Simulation summary

| Compound | Symmetry | Case | Functional | Result | measured |
|---|---|---|---|---|---|
| ZnCdTe2(11-20) surface | P3m1 | 6.6 Å thin film | LDA | ionization potential 5.69 eV | - |
| BiScSb2Se3Te3 | Pm | 2D slab, N = 2 layers | HSE06 | theoretical bandgap 0.59 eV | - |
| Mn2LaSi2 | I4/mmm | - | PBE | total magnetic moment per atom 0.71 μB/atom | saturation moment per atom = 0.616 μB (ThCr2Si2 type, powder, 4.2 K, at 20 kOe, Faraday method) |
| SnHfS4 | C2/m | 2D slab, N = 2 layers | LDA | ionization potential 6.69 eV | - |
| 8H-zinc sulfide | - | neutral vacant sulfur site (site 3 of 4), 48-atom supercell, Zn-rich conditions | PBEsol | defect formation enthalpy ΔHf 2.00 eV | - |
| InGa4N5 | I-4 | neutral He interstitial, 30-atom cell, from the pure elements | PET-OMat-S (machine-learned potential) | defect formation enthalpy ΔHf 1.99 eV | - |
| Ba2Li2CS | P-6m2 | - | r2SCAN | formation energy per atom -0.54 eV per atom | - |
| Zn2SrP2 | P-3m1 | - | PBEsol | cell length a 4.042 angstrom; c 7.008 angstrom | a = 4.1 Å (powder, Guinier X-ray diffraction) |